HfZrS<sub>3</sub>Se, 2D sheet
functional: r²SCAN
remark: doubtful: it includes the strain energy of another functional's geometry
formation energy: -1.73 eV atom⁻¹

orthorhombic GaIn<sub>2</sub>AsSb<sub>2</sub> [Imm2]
functional: PBE
remark: doubtful: it includes the strain energy of another functional's geometry
formation energy: -0.15 eV atom⁻¹

rhombohedral zinc gallium oxide (Zn<sub>3</sub>Ga<sub>2</sub>O<sub>6</sub>) [R3m], +3% shear deformation between [11-20] and [1-100]
functional: LDA
m<sub>e</sub>*: 0.16 m_0

cubic NbP (niobium monophosphide) [Fm-3m]
functional: PBEsol
cell volume per atom: 15.8 Å³ per atom

monoclinic intermetallic Nb<sub>2</sub>W<sub>2</sub>Mo [Cm], +1.5% biaxial strain parallel to (001)
functional: PBEsol
cell volume per atom: 16.4 Å³ per atom

Sn2RbAsBr2 [P-6m2, hexagonal]
functional: HSE03
remark: doubtful: the step to a band edge, which was taken from another method's bands, may not hold here
computed energy band gap: 0.00 eV

α-copper indium selenide
functional: PBE+D4
lowest zone-center optical phonon frequency (negative if imaginary): 62.14 cm-1

monoclinic tungsten chromium oxide (WCr<sub>3</sub>O<sub>12</sub>) [Pm]
functional: r²SCAN+rVV10
m<sub>e</sub>*: 1.75 m_0

SnS [Fm-3m], on the lattice of SnSe
functional: MACE-MPA-0 (machine-learned potential)
K<sub>0</sub>: 36 GPa
observed: SnS (Pnma): bulk modulus 36.6 GPa (synchrotron powder XRD under pressure)

cubic sodium lanthanum tin oxide (NaLaSn<sub>2</sub>O<sub>6</sub>) [Fm-3m], pressurized to 5 GPa
functional: LDA
m<sub>e</sub>*: 0.25 m_0

orthorhombic strontium zirconium lead oxide (Sr<sub>2</sub>ZrPbO<sub>6</sub>) [Pmm2]
functional: HSE06
computed energy band gap: 2.31 eV

monoclinic PbMg<sub>2</sub>SeTe<sub>2</sub> [Cm]
functional: PBEsol
computed energy band gap: 1.19 eV

rhombohedral TlNiO<sub>3</sub> (thallium nickelate) [R3c]
functional: WC
magnetization M: 0.09 Bohr magnetons per atom

Li3TaNb2O9 [Cmmm]
functional: PBEsol
m<sub>e</sub>*: 0.40 m_0

cubic perovskite CsCaF3 [Pm-3m]
functional: PBE+D4
cell volume per atom: 19.2 Å³ per atom

orthorhombic intermetallic MnFeCo<sub>3</sub>Pd<sub>3</sub> [Pmmm], +1.5% shear deformation between [100] and [001]
functional: PW91
magnetization M: 1.41 Bohr magnetons per atom

cubic SnOS [P2<sub>1</sub>3], +2% uniaxial deformation along [110]
functional: B3LYP
remark: doubtful: it includes the strain energy of another functional's geometry
strain energy per atom: -0.021 meV per atom

zinc-blende SnC [F-43m], +0.8% uniaxial strain along [110]
functional: PBEsol
strain energy per atom: 0.640 meV per atom

rhombohedral AlBAsSb [R3m], -0.75% biaxial strain parallel to (0001)
functional: r²SCAN
perpendicular strain ε<sub>⊥</sub> along the (0001) normal: 0.383 %

orthorhombic lithium gallium hafnium oxide (LiGaHf<sub>2</sub>O<sub>6</sub>) [Pmm2], keeping the LiInHf<sub>2</sub>O<sub>6</sub> lattice
functional: LAK
computed direct band gap: 2.171 eV

trigonal Sn<sub>3</sub>STe<sub>2</sub> [P-3m1], keeping the Pb<sub>3</sub>STe<sub>2</sub> lattice
functional: SevenNet-l3i5 (machine-learned potential)
stiffness matrix element C44: 21.74 GPa
ν<sub>H</sub>: 0.265
aggregate compressional wave velocity V<sub>P</sub>: 2.984 km s⁻¹
polycrystalline transverse sound velocity: 1.686 km s⁻¹
Debye temperature (elastic): 175.1 K

monoclinic K<sub>2</sub>SnCl<sub>6</sub> (potassium hexachlorostannate(IV)) [P2<sub>1</sub>/c]
functional: HSE06@PBE
computed direct band gap: 4.223 eV

CrGeTe<sub>3</sub> (CGT), 2D sheet
functional: LDA
largest atomic spin magnetic moment: 3.423 μ_B

monoclinic In<sub>2</sub>AlPAs<sub>2</sub> [Cm], pressurized to 8 GPa
functional: HSE06@PBE
computed energy band gap: 1.83 eV